Calculated properties

crystal, symmetry, system, functional, remark, result, observed
Ba₃Si₅, P6̄2m, -, PBEsol, -, V/N 27 Å3/atom, -
ordered MgSe₀.₄Te₀.₆, I4̄m2, "ε_[001] = -0.8%, uniaxial", PBEsol, -, V/N 30 Å3/atom, -
SrGa₂S₄, I422, -, PBEsol, -, frequency of the lowest Γ-point optical mode (negative values denote imaginary frequencies) 59.91 cm⁻¹; ⟨ε∞⟩ 5.553; long-wavelength refractive index n∞ averaged over polarisation directions 2.357; ne − no 0.276, -
ordered Sr₂TeBr₁.₅Cl₀.₅, Cm, -, r2SCAN+rVV10, -, V/N 34 Å3/atom, -
Nb₃MoS₈, R3m, -, HSE06+D3(BJ), -, V/N 18 Å3/atom, -
rock-salt ScS, -, "ε_[001] = -0.75%, uniaxial", optB86b-vdW, without LO-TO splitting, highest Γ-point phonon frequency 336 cm⁻¹, -
CdLa₃O, Pm3̄m, "ε_[110] = +1%, uniaxial", r2SCAN+D3(BJ), doubtful, density of states within about 0.2 eV of the Fermi energy 0.612 states/eV per atom, -
BaScNi₂Si₂, P4mm, -, r2SCAN, -, frequency of the lowest Γ-point optical mode (negative values denote imaginary frequencies) 96.13 cm⁻¹, -
ordered Mg₀.₅Hg₀.₂₅Zn₀.₂₅Te, Pmm2, fixed Cd₂HgZnTe₄ cell, PBEsol, -, calculated minimum direct energy gap 0.936 eV, -
NaAu₃ZrTe₄, P4̄3m, -, r2SCAN, -, V/N 31 Å3/atom, -
TiCoNiAl, Pmmm, -, HSE06, -, calculated band-gap energy 0.0 eV, -
Pd₃Pb, Pm3̄m, -, PET-OMAD-S (machine-learned potential), -, V/N 16 Å3/atom, volume = 16.16 Å³/atom (diffraction)